Calculated properties

* NbMoSe4 (R3m), 1 + 1 superlattice: rev-vdW-DF2 average volume per atom 20.9 A^3/atom
* Sr4NiCo3 (#25): DFT (PBEsol) average volume per atom 24.6 A^3/atom
* CoVSe3 (#11): DFT (PBEsol) average volume per atom 16.7 A^3/atom
* ordered Hf0.5Zr0.5Te0.5Se0.5 (#6), 2/2 superlattice: MACE-MPA-0 (machine-learned potential) average volume per atom 22.4 A^3/atom
* BaMgCoGa2 (#123): DFT (r2SCAN) average volume per atom 21.6 A^3/atom
* LaAuInGa2 (#44): DFT (r2SCAN) average volume per atom 22.1 A^3/atom
* LaZr2Si (#63): DFT (PBEsol) average volume per atom 23.5 A^3/atom
* La4PTeSe2 (#10): DFT (r2SCAN) average volume per atom 29.7 A^3/atom
* RuCoCuAl (#99): DFT (r2SCAN) average volume per atom 12.3 A^3/atom
* L12 TiPt3: hybrid DFT (HSE06) average volume per atom 14.9 A^3/atom [lab value: volume = 14.80 Å³/atom (diffraction)]
* ordered W0.5Mo0.5AsBr (#156): SevenNet-0+D3(BJ) (machine-learned potential) (remark: doubtful: it relaxed to a cell whose proportions differ from the given one's by over 8%) average volume per atom 20.8 A^3/atom
* Au2InSn (#187), 3/3 superlattice: DFT (r2SCAN) average volume per atom 22.6 A^3/atom
* Heusler Fe2TiGe: DFT (PBEsol) average volume per atom 11.7 A^3/atom
* AgInSeS (P3m1), 3 + 3 superlattice: hybrid DFT (HSE06) average volume per atom 21.4 A^3/atom
* Mg2Y3Zn (#164): DFT (PBEsol) average volume per atom 24.7 A^3/atom
* ordered Pt2AgIn0.5Ga0.5 (#123), 1/1 superlattice: MACE-MPA-0 (machine-learned potential) average volume per atom 16.5 A^3/atom
* ordered In0.5Ga0.5As (#156), 1/1 superlattice: DFT-LDA average volume per atom 24.8 A^3/atom
* SrPtSnSiGe (P4mm), 2 + 2 superlattice: DFT (PBEsol) average volume per atom 21.2 A^3/atom
* isoferroplatinum (FePt3): rVV10 (remark: not the ground state) average volume per atom 15.4 A^3/atom [lab value: volume = 14.42 Å³/atom (diffraction)]
* MgPb2SnSe4 (C2/m): hybrid DFT (HSE06) average volume per atom 26.6 A^3/atom
* LiTlBr2Cl2 (#8), 1/1 superlattice: PET-OMat-S+D3(BJ) (machine-learned potential) average volume per atom 26.0 A^3/atom
* ordered Hf0.5Zr0.5SeTe (#156), 1/1 superlattice: r²SCAN+D3(BJ) average volume per atom 28.1 A^3/atom
* ordered K0.5Na0.5YbSe2 (#164), 2/2 superlattice: hybrid DFT (HSE06) average volume per atom 26.6 A^3/atom
* Y4O (#15): DFT (r2SCAN) average volume per atom 29.0 A^3/atom